orthorhombic Ca2RuO4 (space group Cmce, No. 64) by DFT-r2SCAN => average volume per atom 12.5 Å³ per atom [experiment: Ca2RuO4 (Pbca): volume 12.69 Å³/atom (diffraction)]
orthorhombic GeSi2 (space group Imm2, No. 44) by GFN1-xTB (tight binding) => average volume per atom 22.7 Å³ per atom
Ti3P2S3 (space group P-62m), -1.5% biaxial strain in the (0001) plane by DFT-PBE => average volume per atom 16.6 Å³ per atom
orthorhombic WO3 (space group Cmcm, No. 63) by DFT (LDA) => average volume per atom 15.5 Å³ per atom [experiment: WO3 (P21/c): volume 13.24 Å³/atom (diffraction)]
orthorhombic ZnSnN2 (space group Pmc21, No. 26) by DFT-PBEsol => average volume per atom 13.3 Å³ per atom
NiSi2 (space group Fm-3m) by GFN1-xTB (tight binding) => average volume per atom 15.0 Å³ per atom [experiment: volume 13.17 Å³/atom (diffraction)]
rhombohedral TiGe (space group R-3m, No. 166) by DFT-PBEsol => average volume per atom 15.8 Å³ per atom
rhombohedral InAlNSb (space group R3m, No. 160), -1.5% axial strain in the [1-100] direction by PET-MAD-S 1.6 (machine-learned potential) => average volume per atom 21.4 Å³ per atom
K2NiF4-type Sr2TiO4 by PET-OMAD-S (machine-learned potential) => average volume per atom 13.4 Å³ per atom [experiment: volume 13.58 Å³/atom (diffraction)]
rhombohedral Ba2HgAl2O6 (space group R-3m, No. 166) by DFT-PBEsol => average volume per atom 16.5 Å³ per atom
columbite TiO2, -1% axial strain in the [001] direction by Buckingham (force field) => average volume per atom 10.0 Å³ per atom [experiment: unstrained TiO2 (P42/mnm): volume 10.41 Å³/atom (diffraction)]
orthorhombic Pb2ZrTiO6 (space group Pmm2, No. 25), (001) biaxial strain, ε = -1% by SCAN => average volume per atom 13.7 Å³ per atom
CaMn2P2 (space group P-3m1) by DFT-PBEsol => average volume per atom 16.1 Å³ per atom
monoclinic Si3Ge7C2 (space group Cm, No. 8) by PET-OMAD-S (machine-learned potential) => average volume per atom 17.9 Å³ per atom
tetragonal BaPbSn2O6 (space group P4/mmm, No. 123), -1% axial strain in the [100] direction by DFT-PBEsol => average volume per atom 13.8 Å³ per atom
cubic Pt (space group Fm-3m, No. 225) by DFT-PBE => average volume per atom 15.6 Å³ per atom [experiment: volume 15.08 Å³/atom (diffraction)]
trigonal NbSiC2 (space group P3m1, No. 156), +2% axial strain in the [11-20] direction by DFT-PBEsol => average volume per atom 12.2 Å³ per atom
monoclinic Sn2Ge2SeSTe2 (space group Pm, No. 6), (001) biaxial strain, ε = -1.5% by r2SCAN+rVV10 => average volume per atom 26.9 Å³ per atom
Sc2In3AlN6 (space group Pm), -1% uniaxial strain along [100] by SevenNet-l3i5 (machine-learned potential) => average volume per atom 11.8 Å³ per atom
dyscrasite (Ag3Sb) (space group Pmm2, No. 25), (001) biaxial strain, ε = +1.5% by DFT-PBEsol => average volume per atom 19.1 Å³ per atom [experiment: unstrained Ag3Sb (Pmm2): volume 18.93 Å³/atom (diffraction)]
orthorhombic In2GaP3 (space group Imm2, No. 44), +1.6% axial strain in the [010] direction by DFT-PBEsol => average volume per atom 23.7 Å³ per atom
tetragonal GeCuPF (space group P4/mmm, No. 123) by DFT-r2SCAN => average volume per atom 14.6 Å³ per atom
hexagonal InN (space group P-6m2, No. 187) by DFT-r2SCAN => average volume per atom 13.1 Å³ per atom [experiment: InN (P63mc): volume 15.39 Å³/atom (diffraction)]
cubic Mg2OsH6 (space group Fm-3m, No. 225), (111) biaxial strain, ε = -1% by PW91 => average volume per atom 8.1 Å³ per atom